Calculated properties

1. (100) tetragonal ZrO$_2$ surface, 9.0-Å-thick slab: DFT (LDA) EA 2.48 eV; vs experiment: ZrO2 (phase not stated): electron affinity = 2.4 eV
2. Sc6MgCdC2 [Fm-3m]: SCAN (remark: doubtful) density of states N(E) averaged over approximately E$_F$ ± 0.4 eV 0.828 states/eV per atom
3. W3MoS8 [P-6m2], In substituting for W (site 2 of 2), 1 in 12: DFT-HSE06 (remark: doubtful: the moment doesn't fit the electron count, so bands are partly filled on this k-mesh) calculated largest energy gap near the Fermi level 0.322 eV, calculated energy of the lowest unoccupied state relative to the highest occupied state 0.000 eV, net spin magnetic moment per cell 0.519 Bohr magnetons, maximum atom-resolved spin moment 0.077 Bohr magnetons; vs experiment: Mo0.25W0.75S2 (alloy, P63/mmc): band gap = 2.27 eV (1 layer, 300 K, scanning tunnelling spectroscopy)
4. (10$\bar{1}$0) cinnabar-type HgSe surface, 13.5-Å-thick slab: HSE06@PBE ionization energy 6.34 eV; vs experiment: HgSe (F-43m): ionisation energy = 5.8 eV (photoelectric threshold)
5. Si$_5$C [P$\bar{6}$m2]: DFT-r2SCAN density of states N(E) averaged over approximately E$_F$ ± 0.4 eV 0.104 states/eV per atom
6. Cu2InGaTe4 [I-4], neutral Cu-on-Te antisite, 32-atom cell: DFT-r2SCAN mean radial displacement of the defect's first coordination shell (positive outward) -0.152 Å, maximum host-atom displacement 0.581 Å
7. AlGaNAs [Pmm2], silicon replacing nitrogen, 1 out of 8: DFT-PBE (remark: doubtful: the average over energy may be far from the value at the Fermi level itself, and can even change the other way) density of states N(E) averaged over approximately E$_F$ ± 0.4 eV 0.158 states/eV per atom
8. (100) Zn$_4$CdSSe$_4$ surface [Imm2], 4.1-Å-thick slab: DFT-PBE ionization energy 5.87 eV
9. (11$\bar{2}$0) Al$_2$PAs surface [P3m1], 9.9-Å-thick slab: DFT-r2SCAN calculated smallest direct gap 2.151 eV
10. NiVSi [F$\bar{4}$3m]: DFT-PBEsol lowest ω$_{opt}$(Γ) (< 0 if imaginary) 281.8 cm⁻¹
11. (11$\bar{2}$0) Co$_2$Rh surface [P$\bar{3}$m1], 5.2-Å-thick slab: PET-OMat-S (machine-learned potential) E$_{surf}$ 2.35 J/m^2
12. SnGe4STe4 [R3m], (11-20) surface, 8.4 Å film: DFT-PBEsol ionization energy 4.70 eV
13. Ni$_3$O$_4$ [Fd$\bar{3}$m]: SevenNet-0 (machine-learned potential) volume 10.4 A^3/atom
14. Ge$_2$SiN$_4$ [Pm], antimony replacing germanium (site 2 of 4), 1 out of 8: r2SCAN+rVV10 calculated largest energy gap near the Fermi level 1.739 eV, calculated energy of the lowest unoccupied state relative to the highest occupied state 0.000 eV
15. Mo$_3$WS$_8$ [P$\bar{6}$m2], selenium replacing sulfur (site 1 of 4), 1 out of 24: DFT-PBE calculated largest energy gap near the Fermi level 0.794 eV, calculated energy of the lowest unoccupied state relative to the highest occupied state 0.794 eV
16. A-type Y2O3 [P-3m1], (0001) surface, 11.8 Å film: DFT (LDA) calculated smallest direct gap 4.365 eV; vs experiment: bulk Y2O3 (Ia-3): band gap = 5.7 eV
17. VHfH$_4$ [R$\bar{3}$m], neutral hydrogen vacancy (10-fold site), 24 atoms per supercell, pure elements as reference: MACE-MPA-0 (machine-learned potential) defect formation enthalpy ΔH$_f$ 0.63 eV
18. (110) MoHfN$_2$O$_2$ surface [C2/m], 11.2-Å-thick slab: LAK EA 4.39 eV
19. SnGe4Si [P1], Bi substituting for Sn, 1 in 6: PBE+D3 (remark: doubtful: it includes the strain energy of another functional's geometry) ΔE$_{sub}$ 0.59 eV
20. NbRu2Ti [Fm-3m], (110) surface, 8.7 Å film: DFT-PBEsol calculated energy gap 0.00 eV
21. Zn4SeSTe2 [P-42m]: DFT-PBEsol volume 24.2 A^3/atom
22. TiHf$_2$CN$_2$ [P$\bar{3}$m1], tin replacing titanium, 1 out of 4: DFT-PBE (remark: doubtful) ΔE$_{sub}$ 6.08 eV
23. Ni, (001) film, about 9 Å thick, with Ru for the outermost Ni: DFT-PBEsol average nearest-neighbor distance 2.449 Å, vertical height h between the lowest and highest atoms 7.239 Å, distance from a substituted site to the nearest host atom in the film 2.541 Å
24. Zn$_3$CdMgSe$_5$ [Imm2], neutral selenium vacancy (site 2 of 5), 30 atoms per supercell, pure elements as reference: DFT-PBEsol defect formation enthalpy ΔH$_f$ 3.42 eV